DFT results

Task: estimate the PBEsol result for LaN [Fm-3m, #225] (at the lattice parameters of LaO).
Answer: mean nearest-neighbour distance 2.550 Å and mean N-site bond distance (CN = 6) 2.550 Å

Q: What does LDA give for Pb2NbZrO6 [P4/mmm] (remark: doubtful: it includes the strain energy of another functional's geometry)?
A: The formation energy from the elements is -2.5 eV/atom.

Task: estimate the HSE06@PBE result for a two-dimensional (2D) nanosheet of ordered W0.5Mo0.5Te2.
Answer: calculated energy band gap 1.5 eV

Q: What does HSE06@PBE give for Hf2Zr3O10 [C2/m]?
A: The calculated E_g (direct) is 5.558 eV.

Q: What does PBE give for Rh2O3(II)-type In2O3?
A: The energy difference ΔE with respect to the Pbca phase is 8.00 meV/atom.

Task: estimate the PBE result for CoAuAs2S2 [P2_1, #4] ((010) in-plane biaxial strain of -1.5%).
Answer: longest As bond length in the first coordination shell 2.600 Å and relative change in the (010) interplanar spacing 1.321 %

Q: What does LDA give for CdMg5S3Te3 [P3m1]?
A: The hole effective mass (harmonic mean over directions) is 0.330 mₑ.

Q: What does PBEsol give for ordered ZnSi0.5Ge0.5N2 [Pc, #7] (biaxially strained by +2% in the (001) plane, cell otherwise fixed)?
A: The calculated energy band gap is 2.4 eV.

Q: What does r2SCAN give for AgInTe2 [R-3m, #166]?
A: The V/N is 27 Å3/atom.
Measurements on AgInTe2 (I-42d) find a volume of 33.02 Å³/atom (diffraction).

Task: estimate the PBE result for SmO [F-43m] (at 12 GPa).
Answer: calculated energy band gap 0.0 eV

Task: estimate the PBE+D3 result for fluorite CdF2 [Fm-3m].
Answer: lowest Γ-point phonon frequency excluding acoustic modes (imaginary reported as negative) 208.6 cm⁻¹, ⟨ε_∞⟩ 2.813, long-wavelength refractive index n_∞ averaged over polarisation directions 1.677 and signed birefringence (n_ε − n_ω) 0.000
Experiment gives it an electronic permittivity of 2.4 and a refractive index of 1.576 (fluorite, single crystal, at 589 nm).

Task: estimate the PBEsol result for GaAl2P3 [P3m1, #156] ((11-20) in-plane biaxial strain of -1%).
Answer: V/N 20 Å3/atom

Q: What does PBEsol give for BaCaZr2O6 [Pmm2]?
A: The formation energy from the elements is -3.3 eV/atom.

Q: What does PET-OMat-S (machine-learned potential) give for CdSnSeTe [P3m1, #156]?
A: The lowest Γ-point phonon frequency excluding acoustic modes (imaginary reported as negative) is 39.88 cm⁻¹.

Task: estimate the PBE result for LiSbTe2 [R-3m, #166] ((0001) in-plane biaxial strain of -2%).
Answer: V/N 28 Å3/atom

Q: What does MACE-MPA-0 (machine-learned potential) give for LiCu3In2 [P-6m2, #187]?
A: The V/N is 19 Å3/atom.

Q: What does SevenNet-0 (machine-learned potential) give for Ba2PdHgO4 [P4/mmm, #123]?
A: The V/N is 20 Å3/atom.

Q: What does PBEsol give for tetragonal SrTiO3 [I4/mcm, #140] (+2% strain along [001], no Poisson relaxation)?
A: The mean nearest-neighbour distance is 2.096 Å, the minimum distance from O to its nearest neighbors is 1.952 Å and the longest O bond length in the first coordination shell is 1.991 Å.

Q: What does MACE-MPA-0 (machine-learned potential) give for ordered CdSe0.2Te0.8 [R3m, #160]?
A: The polycrystalline shear modulus in the Voigt-Reuss-Hill approximation is 11.97 GPa, the polycrystalline Young's modulus (Hill) is 32.14 GPa, the C11 is 54.18 GPa, the C12 is 25.78 GPa, the C13 is 21.83 GPa and the C33 is 59.51 GPa.

Task: estimate the PET-OMat-S+D3(BJ) (machine-learned potential) result for Sn3SSe5 [P3m1].
Answer: C44 8.31 GPa and Poisson's ratio (Hill) 0.274

Task: estimate the PBEsol result for iridarsenite (IrAs2) [P2_1/c, #14].
Answer: formation energy from the elements -0.5 eV/atom

Q: What does PBEsol give for Cu2CdSnO4 [C2/m] (+0.75% biaxial strain in the (001) plane)?
A: The V/N is 14 Å3/atom.

Task: estimate the PBEsol result for ordered Sn0.5Ge0.5 [R3m, #160] (biaxially strained by +3% in the (0001) plane, cell otherwise fixed) (remark: doubtful).
Answer: strain energy 17.17 meV/atom

Task: estimate the LDA result for cubic perovskite CsCaCl3.
Answer: polycrystalline shear modulus in the Voigt-Reuss-Hill approximation 17.03 GPa, polycrystalline Young's modulus (Hill) 43.67 GPa, C11 75.62 GPa, C12 12.22 GPa and C44 10.94 GPa